Calculated properties

InAl2 (P-3m1), (11-20) surface, 6.0 Å film by r2SCAN → surface energy 0.5 J/m²
Nb2MnPd (P4/mmm) by r2SCAN → lattice constant a 2.908 Å, lattice constant c 7.249 Å, density 9.406 g/cm³, mean distance to the nearest neighbour 2.673 Å, shortest distance between two atoms 2.600 Å
orthorhombic SrGa2Te4 (Cccm, orthorhombic), barium-for-strontium substitution (Ba_Sr), 1 in 4 by PBEsol → calculated widest gap near the Fermi level 0.258 eV, calculated gap between filled and empty levels 0.258 eV [measured: undoped SrGa2Te4 (I4/mcm): band gap = 0.93 eV (powder, 295 K, diffuse reflectance)]
CsLiPbSe2, thin (001)-oriented layer, about 10 Å thick (on the ordered crystal's own axes), with Tl for the outermost Cs by PBEsol → ionization potential 4.7 eV
trigonal ordered Mg0.5Hg0.25Zn0.25S (P3m1, trigonal) by PBEsol → lowest optical phonon at the zone centre (negative if imaginary) 29.21 cm⁻¹
(010) triclinic RbCdGeAs2 surface (P-1, triclinic), 15.6 Å film by LDA → electron affinity 3.1 eV
trigonal Mg3Nb6O11 (P-3m1, trigonal), tungsten-for-niobium substitution (W_Nb), 1 in 12 by r2SCAN → lattice constant a 6.037 Å, lattice constant c 7.458 Å, mean distance from the doped site to its 5 nearest neighbours 2.100 Å, change in volume per atom -0.503 %
orthorhombic dicopper tin trisulfide (Cu2SnS3) (Imm2, orthorhombic), (010) surface, 22.8 Å film by r2SCAN-L → work function 4.8 eV
orthorhombic Mo5CrC6 (Imm2, orthorhombic), phosphorus-for-carbon substitution (P_C) (next to 1 Cr and 5 Mo), 1 in 12 by r2SCAN-L (remark: doubtful: it includes the strain energy of another functional's geometry) → substitution energy 0.7 eV
orthorhombic Y3TaO7 (Cmcm, orthorhombic), hafnium-for-tantalum substitution (Hf_Ta), 1 in 4 by HLE16 (remark: doubtful: the moment doesn't fit the electron count, so bands are partly filled on this k-mesh) → calculated widest gap near the Fermi level 3.471 eV, calculated gap between filled and empty levels 0.000 eV
tetragonal lanthanum diantimonide (LaSb2) (P4/nmm, tetragonal), (100) surface, 13.6 Å film by r2SCAN → density of states within about 0.2 eV of the Fermi level 0.475 states/eV per atom
(001) tetragonal Ba2IrO4 surface (I4/mmm, tetragonal), 6.6 Å film by LDA → work function 2.4 eV
triclinic Rb2Bi2O5 (P1, triclinic) by MACE-MPA-0 (machine-learned potential) (remark: doubtful: the cells may differ in a second way, such as a distortion that only some of them made, so their differences needn't come from the stated change) → bulk modulus 23 GPa
(100) tetragonal CaAuCuGe2 surface (I-4m2, tetragonal), 4.2 Å film by r2SCAN → mean distance to the nearest neighbour 2.502 Å, distance between the film's outermost nuclei 3.661 Å, shortest distance between two atoms 2.415 Å
(100) tetragonal BaSr2CaSb2O surface (I4mm, tetragonal), 9.9 Å film by HSE06 → calculated smallest direct gap 0.784 eV
orthorhombic TaTeSe3 (Ama2, orthorhombic) by r2SCAN → formation energy -0.5 eV per atom